According to r2SCAN, ScZrSiP (Cmcm) has a density of 4.39 g/cm³, an energy above competing phases of 69 meV/atom, a cohesive energy of 5.71 eV/atom and a states at Fermi level of 0.38 per eV per atom.

At the HSE06 level, YAlTe3 (R3m) shows a computed least direct gap of 1.25 eV.

At the r2SCAN level, Sr2HfO4 (Pbam) shows a volume of 14.8 Å³ per atom.

At the r2SCAN+U+rVV10 level, Rb2CrCl4 (I4/mmm) shows a volume of 28.2 Å³ per atom. When it is measured, the volume is 29.78 Å³/atom (diffraction).

At the PBE level, RbGdS2 (R-3m) shows a density of 4.49 g/cm³, an energy above competing phases of -175 meV/atom and a cohesive energy of 4.51 eV/atom.

According to r2SCAN, CoMn3Ba2As4 (C2/c) has a density of 5.82 g/cm³, a cohesive energy of 3.86 eV/atom and a states at Fermi level of 0.045 per eV per atom.

At the PBE level, NiPd8Al (Cmmm) shows a density of 10.59 g/cm³, an energy above competing phases of 10 meV/atom, a cohesive energy of 4.05 eV/atom and a states at Fermi level of 1.22 per eV per atom.

According to HSE06, K3Cu3As2 (R-3m) has a formation energy of -0.40 eV per atom.

According to r2SCAN, InTaFe2 (Fm-3m) has a net magnetic moment of 0.00 μB per atom.

According to PBE, IrNb3B4 (Pmmm) has a formation energy of -0.71 eV per atom.

At the HSE06 level, PdRb2I3Br (Amm2) shows a computed least direct gap of 2.02 eV.

According to r2SCAN, WTaC2 (R-3m) has a volume of 10.7 Å³ per atom.

At the r2SCAN level, PbNi2Y6 (Immm) shows a volume of 26.1 Å³ per atom.

According to HSE06, Rb2AgFeF6 (Fm-3m) has a net magnetic moment of 0.00 μB per atom.

At the PBE level, La3ZrSb5 (P63/mcm) shows a volume of 28.8 Å³ per atom.

According to r2SCAN, Pb5Pd6Li7 (P-62m) has a net magnetic moment of 0.00 μB per atom.

At the r2SCAN level, IrGe (P213) shows a net magnetic moment of 0.00 μB per atom.

According to r2SCAN, CuSrAs (P6_3/mmc) has a volume of 22.3 Å³ per atom.

At the r2SCAN level, Tl2Sr(SeO4)2 (R-3m) shows a density of 6.11 g/cm³, an energy above competing phases of -2 meV/atom and a cohesive energy of 3.94 eV/atom.

At the r2SCAN level, EuO2H2I (P2_1/m) shows a volume of 15.3 Å³ per atom.

At the PBE level, Ni4Ta (I4/m) shows a net magnetic moment of 0.00 μB per atom.

According to r2SCAN, OsNaAsO6 (P312) has a density of 5.72 g/cm³ and a cohesive energy of 4.56 eV/atom.

At the r2SCAN level, SnCdK2Te4 (I-42m) shows a shear modulus of 11 GPa and a Young's modulus of 28 GPa.

According to HSE06, LiCuSbO4 (Imma) has a computed least direct gap of 3.38 eV.